First-principles data

O'3-NiNaO2 (C2/m) | revTPSS | bulk modulus B_0 123 GPa [experiment: bulk modulus 119.6 GPa (monoclinic Jahn-Teller distorted layered, 290 K, high-pressure neutron powder diffraction)]
delafossite CuLaO2 | revPBE | average volume per atom 19 A^3/atom [experiment: volume 18.10 Å³/atom (diffraction)]
Fe3Al2Si4 (Cmcm) | DFT (r2SCAN) | cohesive energy 4.68 eV per atom
TbB2 (P6/mmm) | rVV10 | lattice constant a 3.308 Å | cell length c 3.936 Å [experiment: a = 3.29, c = 3.878 Å (AlB2 type)]
perovskite ScNdO3 | optB86b-vdW | ΔH_f -3.7 eV per atom
rock-salt RbF (Fm-3m) | AM05 | bulk modulus B_0 24 GPa [experiment: bulk modulus 26.2 GPa (rocksalt, 293 K)]
thiospinel V2CuS4 | SCAN | spin magnetic moment μ_S on the copper atom 0.12 μ_B | spin magnetic moment μ_S on the vanadium atom 1.46 μ_B
alpha-GeSe (Pnma) | DFT (PBE) (remark: of the electrons alone, at long wavelengths) | refractive index n 3.79 | linear birefringence 0.306 [experiment: refractive index 4.25 (at 589 nm)]
sulvanite NbCu3Se4 (P-43m), on the r2SCAN structure | r2SCAN's gap plus its shift to 300 K, by r2SCAN's harmonic phonons, and in part a learned potential's expansion of a structure that it relaxed and DFT didn't | calculated bandgap 1.5 eV [experiment: band gap 2.14 eV (powder, optical absorption)]
CsLu7S11 (Cmce) | vdW-DF2 | lattice constant a 15.587 Å | lattice parameter b 13.670 Å | cell length c 19.188 Å [experiment: a = 15.228, b = 13.357, c = 18.777 Å (293 K, diffraction, on the paper's own axes)]
ZrGeO4 (I41/a) | vdW-DF-cx | rigidity modulus μ of the isotropic aggregate 92.6 GPa | Young's modulus of a randomly oriented polycrystal 244 GPa | Poisson's ratio (polycrystalline average) 0.317 | elastic constant C11 404 GPa | elastic constant C12 173 GPa | elastic constant C13 136 GPa
melilite-type MgCa2Si2O7 | MS2 | elastic constant C33 160 GPa | elastic constant C44 27.1 GPa | elastic constant C66 62.1 GPa [experiment: C33 151 GPa (295 K, piezoelectric resonance), C44 30 GPa (295 K, piezoelectric resonance), C66 54 GPa (295 K, piezoelectric resonance)]
A15 SnNb3 | hybrid DFT (HSE06) | magnetization M 0.2 μ_B/atom
gamma-CuI (F-43m), on the r2SCAN+rVV10 structure | r2SCAN+rVV10 with independent particles and r2SCAN+rVV10's gap (remark: at long wavelengths) | refractive index n 2.47 | linear birefringence 0.000 [experiment: refractive index 2.35 (marshite, at 589 nm)]
ZnTa2O6 (P42/mnm) | RPBE | ΔH_f -2.4 eV per atom
beta-Ga2Se3 | vdW-DF3-opt2 | lattice constant a 6.703 Å | lattice parameter b 11.703 Å | cell length c 6.698 Å | angle β between lattice vectors a and c 108.90 degrees [experiment: a = 6.661, b = 11.652, c = 6.649 Å (X-ray powder diffraction, on the paper's own axes)]
macedonite (TiPbO3) | r2SCAN+D3 | average volume per atom 13 A^3/atom [experiment: volume 12.68 Å³/atom (298 K, diffraction)]
SnAg8Se6 (Pmn21) | r2SCAN+D4 (remark: it relaxed far from the starting structure) | average volume per atom 23 A^3/atom [experiment: volume 22.80 Å³/atom (diffraction)]
Ti5Sr2Ba3O15 (C2/m) | r2SCANh | ΔH_f -3.4 eV per atom
CrPbO4 (P21/c) | PBE+D3 (remark: D3 may have made this false) | bulk modulus B_0 42 GPa [experiment: bulk modulus 57 GPa (powder, 295 K, X-ray diffraction in a diamond cell)]
Li2In2SiS6 (Cc) | DFT (PBE) | average volume per atom 23 A^3/atom [experiment: volume 21.87 Å³/atom (296 K, diffraction)]
hetaerolite (Mn2ZnO4) | optB88-vdW | average volume per atom 11 A^3/atom [experiment: volume 10.80 Å³/atom (diffraction)]
Ag3PO4 (P-43n), on the r2SCAN structure | an optimally tuned hybrid with spin-orbit coupling | calculated bandgap 3.2 eV
Rh2Si (Pnma) | revPBE | spin magnetic moment μ_S on the rhodium atom 0.00 μ_B
PbCl2-type ThS2 (Pnma) | B3LYP | ΔH_f -2.3 eV per atom [experiment: formation enthalpy -626.3 kJ/mol (298 K)]
Bi2Ge3O9 (P63/m) | revPBE | bulk modulus B_0 24 GPa
K2CuIn3Se6 (C2/c), on the r2SCAN+rVV10 structure | CAM-B3LYP | calculated bandgap 4.4 eV
spinel Ti2LiO4 | vdW-DF-cx | spin magnetic moment μ_S on the titanium atom 0.00 μ_B
epsilon-FeSi (P213) | PBEsol, at 300 K with vibrations, on the crystal relaxed again in that | average volume per atom 11 A^3/atom
Tl2O3 (Ia-3) | DFT (r2SCAN) | lattice constant a 10.604 Å [experiment: a = 10.534 Å (diffraction)]
L12-ordered Pt3Co | vdW-DF3-opt2 | spin magnetic moment μ_S on the cobalt atom 1.96 μ_B | spin magnetic moment μ_S on the platinum atom 0.32 μ_B [experiment: ordered moment 1.64 μB (Cu3Au type, for Co, atomically ordered), ordered moment 0.26 μB (L1_2 ordered, for Pt, bulk, chemically ordered, polarized neutron scattering)]
rock-salt HfN (Fm-3m) | PET-OMATPES (a learned potential that was trained on r2SCAN), at its own relaxed structure and not DFT's | ΔH_f -1.9 eV per atom [experiment: formation enthalpy -371 kJ/mol]